DFT results

crystal & space group & case & theory & remark & result & experiment \\
\hline
monoclinic BRh$_{2}$Zn & P2$_{1}$/m, #11 & Va$_{\mathrm{B}}^{0}$, 32 atoms per supercell, pure elements as reference & PBEsol & - & formation energy E$_{f}$ 1.92 eV & - \\
Sr6AsP2At3 & C2/m & - & HSE06 & - & m$_{e}$* 0.19 m0 & - \\
tetragonal Cu$_{2}$NbSi$_{4}$Zr & P4mm, #99 & Va$_{\mathrm{Cu}}^{0}$, periodic cell with 32 atoms & PBEsol & - & mean density of states in a window of roughly ±0.4 eV centred on E$_{F}$ 0.259 states/eV per atom & - \\
Al2B5N7 & C2 & P substituting for N (site 1 of 4), 3.57% P & DD-r2SCANH & - & calculated largest gap near E$_{F}$ 4.949 eV; calculated energy separation between the highest filled and lowest empty states 4.949 eV & - \\
AgIn3P2Te2 & P-4m2 & - & BLYP & doubtful: it includes the strain energy of another functional's geometry & heat of formation -0.27 eV/atom & - \\
ZrTiNb2N4 & P3m1 & (11-20) surface, 6.0 Å film & PET-OMat-S (machine-learned potential) & - & γ$_{surf}$ 2.17 J/m² & - \\
tetragonal BaLa$_{3}$(110) slab & P4/mmm, #123 & film thickness 7.9 Å & PBEsol & - & mean density of states in a window of roughly ±0.2 eV centred on E$_{F}$ 1.751 states/eV per atom & - \\
tetragonal Hf$_{2}$Pt$_{9}$Sc & P4/mmm, #123 & - & PBEsol & - & mean density of states in a window of roughly ±0.4 eV centred on E$_{F}$ 0.353 states/eV per atom & - \\
monoclinic Fe$_{3}$Li$_{4}$NbO$_{12}$ & P2, #3 & Va$_{\mathrm{Li}}^{0}$ (site 4 of 4), 40 atoms per supercell, pure elements as reference & PBEsol & not the ground state & formation energy E$_{f}$ 4.77 eV & - \\
monoclinic La$_{4}$Pd$_{3}$Rh & Cm, #8 & - & r2SCAN & - & bulk modulus B$_{0}$ 73 GPa & - \\
zeta-niobium pentoxide & - & vanadium replacing Nb, substitution level 1/8 & HSE06 & - & unit-cell edge length a 12.64 Å; cell length b 4.865 Å; c-axis lattice parameter 5.559 Å; mean distance between the dopant and its 6 nearest neighbours 1.921 Å; volumetric strain based on volume per atom -1.524 % & - \\
cubic O$_{6}$Ra$_{2}$SbSc & Fm$\bar{3}$m, #225 & Ti$_{\mathrm{Sc}}$, substitution level 1/4 & r2SCAN & - & substitution energy 2.85 eV & - \\
Sr4Sb2N & I4/mmm & (100) surface, 10.0 Å film & r2SCAN+SOC & - & work function φ 3.56 eV & - \\
Cu3Au-type Ir$_{3}$Ti & - & Sc$_{\mathrm{Ti}}$, substitution level 1/8 & HSE06 & - & mean density of states in a window of roughly ±0.4 eV centred on E$_{F}$ 0.580 states/eV per atom & - \\
hexagonal CaGeIn & P6$_{3}$/mmc, #194 & Ca$_{\mathrm{In}}^{0}$, periodic cell with 36 atoms & r2SCAN+SOC & - & mean density of states in a window of roughly ±0.4 eV centred on E$_{F}$ 0.150 states/eV per atom & - \\
triclinic HS$_{2}$Sb & P$\bar{1}$, #2 & Sb$_{\mathrm{S}}^{0}$ (next to 1 H), 32 atoms per supercell, pure elements as reference & r2SCAN+D3(BJ) & - & formation energy E$_{f}$ 2.14 eV & - \\
Pt3Ag2 & I4/mmm & - & PBEsol & - & elastic constant C$_{33}$ 243.5 GPa; elastic constant C$_{44}$ 73.13 GPa; Poisson's ratio (Voigt–Reuss–Hill average) 0.374; longitudinal wave velocity of the polycrystalline aggregate 3.998 km/s; aggregate shear-wave velocity V$_{S}$ 1.796 km/s; Debye temperature from elastic constants 241.5 K & - \\
tetragonal Ni$_{4}$P$_{2}$Sr & P4$_{2}$/mnm, #136 & - & r2SCAN & - & mean density of states in a window of roughly ±0.4 eV centred on E$_{F}$ 0.720 states/eV per atom & - \\
AlZrTaO6 & P42nm & (100) surface, 7.0 Å film & HSE06 & - & ionisation energy 8.65 eV & - \\
wurtzite-derived N$_{4}$WZn$_{3}$ & - & Mo$_{\mathrm{W}}$, substitution level 1/4 & GAM & - & calculated largest gap near E$_{F}$ 2.552 eV; calculated energy separation between the highest filled and lowest empty states 2.552 eV & undoped N4WZn3 (Pmn21): band gap = 4.0 eV (powder, diffuse reflectance) \\
tetragonal Ga$_{2}$La$_{2}$Sn & P4/mbm, #127 & - & HSE03 & - & mean density of states in a window of roughly ±0.4 eV centred on E$_{F}$ 0.464 states/eV per atom & - \\
Mo3VSe4Te4 & P3m1 & S substituting for Te (site 4 of 4), 8.33% S & PBEsol+DMFT & - & largest long-lived d-shell local moment in the paramagnetic state 0.689 μ_B; max. instantaneous d moment 1.944 μ_B & - \\
trigonal CuSe$_{2}$Y & P3m1, #156 & - & PET-OMat-S (machine-learned potential) & - & cell volume per atom 23.3 Å^3/atom & - \\
monoclinic SeTe$_{2}$Zn$_{3}$ & Cc, #9 & - & r2SCAN+D4 & - & m$_{e}$* 0.12 m0 & - \\
tetragonal Co$_{3}$Pd & I4/mmm, #139 & - & PBEsol & - & bulk modulus B$_{0}$ 224 GPa & - \\
rhombohedral InLaPdPt(11$\bar{2}$0) slab & R3m, #160 & film thickness 6.9 Å & r2SCAN & - & mean density of states in a window of roughly ±0.2 eV centred on E$_{F}$ 0.610 states/eV per atom & - \\
orthorhombic In$_{3}$N$_{7}$Sc$_{4}$ & Imm2, #44 & As$_{\mathrm{N}}$ (site 3 of 7), substitution level 1/14 & LDA & doubtful: it includes the strain energy of another functional's geometry & substitution energy 4.06 eV & - \\
Ti10Ge7 & P-31m & V substituting for Ti (site 2 of 3), 1 in 20 & PBEsol & - & substitution energy 0.46 eV & - \\
Au$_{8}$Cu$_{2}$Mn & - & thin (110)-oriented layer, roughly 8 angstroms thick, using the ordered phase's crystallographic axes, outermost gold atoms replaced by mercury & WC & - & mean density of states in a window of roughly ±0.2 eV centred on E$_{F}$ 0.362 states/eV per atom; maximum local spin moment 4.117 μ_B & - \\
tetragonal AuCu$_{3}$Pd$_{2}$ & P4/mmm, #123 & - & HSE12s & - & mean density of states in a window of roughly ±0.2 eV centred on E$_{F}$ 0.174 states/eV per atom & - \\
hexagonal CoNi(11$\bar{2}$0) slab & P$\bar{6}$m2, #187 & film thickness 7.3 Å & PBEsol & - & net magnetization 1.24 μB/atom & - \\
rhombohedral CdCsN$_{3}$O$_{6}$ & R3, #146 & N$_{\mathrm{i}}^{0}$, 33 atoms per supercell, pure elements as reference & r2SCAN & - & formation energy E$_{f}$ 2.47 eV & - \\